Simulation summary

Task: estimate the r²SCAN result for monoclinic Hg3Zn5Se8 (space group Pm, no. 6).
Answer: shear modulus G 22 GPa and modulus of elasticity in tension 58 GPa

Q: What does r²SCAN give for orthorhombic TmTa5B12 (space group Pmmm, no. 47)?
A: The energy relative to the most stable decomposition products is 54 meV atom⁻¹.

Q: What does Boltzmann equation in r2SCAN give for orthorhombic MgP8N14 (space group Cmcm, no. 63) (temperature: 300)?
A: The mean phonon Γ/ω (r2SCAN, 300 K) is 1.0 % and the ratio of coherence conductivity κc to total lattice thermal conductivity κL at room temperature (BTE with the r2SCAN functional) is 3.45 %.

Q: What does AMSET without the carriers' screening of phonons (r2SCAN's bands fitted to HSE06's, with spin-orbit coupling) give for tetragonal BiCuOSe (space group P4/nmm, no. 129)?
A: The hole mobility at room temperature (AMSET) is 19 cm2/V·s, the AMSET-calculated p-type power factor maximized over carrier concentration at room temperature is 13.4 μW/(cm K²), the thermoelectric power from AMSET for 10¹⁹ holes/cm³ at room temperature is 402 uV/K, the p-type zT_max at room temperature for an assumed κ_lat is 0.33, the AMSET-calculated p-type mobility at room temperature along the axis with the second-highest mobility is 24 cm2/V·s and the Fröhlich scattering rate for holes in the pristine material at room temperature is 120.4 per ps.
Experimentally, it has a hole mobility of 8.81 cm²/(V s) (polycrystal, 97.5% dense, 1.1e+18 carriers per cm³, 295 K, Hall mobility, AC Hall effect).